r2SCAN+rVV10, at 300 K with vibrations gives HfBi2 in #58 a V(300 K) from r2SCAN with phonon contributions of 26.73 Å3/atom.

r2SCAN, at 300 K with vibrations gives Mo3Mn3C in Fd-3m a V(300 K) from r2SCAN with phonon contributions of 13.07 Å3/atom.

r2SCAN, at 300 K with vibrations gives HfZr4C4 in #2 a V(300 K) from r2SCAN with phonon contributions of 14.55 Å3/atom.

r2SCAN, at 300 K with vibrations predicts that MgTi3N4 in Pm-3m has a V(300 K) from r2SCAN with phonon contributions of 9.60 Å3/atom.

r2SCAN, at 300 K with vibrations predicts that Sn3SiO8 in Immm has a V(300 K) from r2SCAN with phonon contributions of 11.07 Å3/atom.

In experiments on LiAlSi (F-43m), the volume is 17.38 Å³/atom (diffraction). r2SCAN, at 300 K with vibrations predicts that half-Heusler LiAlSi has a V(300 K) from r2SCAN with phonon contributions of 17.53 Å3/atom.

r2SCAN, at 300 K with vibrations predicts that FeCo2Sn3 in Pmma has a V(300 K) from r2SCAN with phonon contributions of 17.79 Å3/atom.

r2SCAN, at 300 K with vibrations predicts that CaThNb2O8 in #5 has a V(300 K) from r2SCAN with phonon contributions of 13.23 Å3/atom.

When Zn3Ta2O8 (C2/c) is measured, the volume is 12.26 Å³/atom (diffraction). r2SCAN, at 300 K with vibrations predicts that Zn3Ta2O8 in #15 has a V(300 K) from r2SCAN with phonon contributions of 11.31 Å3/atom.

Experimentally, MgNb2O6 (Pbcn) has a volume of 11.31 Å³/atom (diffraction). r2SCAN, at 300 K with vibrations gives MgNb2O6 in #60 a V(300 K) from r2SCAN with phonon contributions of 11.47 Å3/atom.

r2SCAN, at 300 K with vibrations predicts that Gd2CI in #194 has a V(300 K) from r2SCAN with phonon contributions of 23.91 Å3/atom.

As measured, ZrSiO4 (I41/amd) has a volume of 10.90 Å³/atom (diffraction). r2SCAN, at 300 K with vibrations predicts that zircon (ZrSiO4) has a V(300 K) from r2SCAN with phonon contributions of 11.02 Å3/atom.

r2SCAN, at 300 K with vibrations predicts that MgMn2As2 in #164 has a V(300 K) from r2SCAN with phonon contributions of 19.76 Å3/atom.

r2SCAN, at 300 K with vibrations predicts that Mg2ZnSeS2 in Cmc21 has a V(300 K) from r2SCAN with phonon contributions of 22.93 Å3/atom.

r2SCAN, at 300 K with vibrations predicts that antiperovskite Ce3AlN has a V(300 K) from r2SCAN with phonon contributions of 24.23 Å3/atom.

r2SCAN, at 300 K with vibrations gives Y4Ni3Zn in #25 a V(300 K) from r2SCAN with phonon contributions of 21.05 Å3/atom.

r2SCAN, at 300 K with vibrations gives chalcopyrite ZnSiAs2 a V(300 K) from r2SCAN with phonon contributions of 21.63 Å3/atom.

r2SCAN+rVV10, at 300 K with vibrations predicts that La3AlO in #221 has a V(300 K) from r2SCAN with phonon contributions of 25.53 Å3/atom.

In experiments on UMoC2 (Pnma), the volume is 12.54 Å³/atom (diffraction). r2SCAN, at 300 K with vibrations predicts that UMoC2 in #62 has a V(300 K) from r2SCAN with phonon contributions of 12.78 Å3/atom.

r2SCAN, at 300 K with vibrations gives TiNi4P2 in #136 a V(300 K) from r2SCAN with phonon contributions of 11.67 Å3/atom.

r2SCAN, at 300 K with vibrations gives Nb2GaC MAX phase a V(300 K) from r2SCAN with phonon contributions of 14.57 Å3/atom.

In experiments on GaNbO4 (C2), the volume is 12.59 Å³/atom (diffraction). r2SCAN, at 300 K with vibrations predicts that GaNbO4 in #12 has a V(300 K) from r2SCAN with phonon contributions of 12.54 Å3/atom.

r2SCAN+rVV10, at 300 K with vibrations predicts that RuTeSe in #198 has a V(300 K) from r2SCAN with phonon contributions of 19.93 Å3/atom.

r2SCAN, at 300 K with vibrations predicts that HfNb3C4 in #166 has a V(300 K) from r2SCAN with phonon contributions of 11.63 Å3/atom.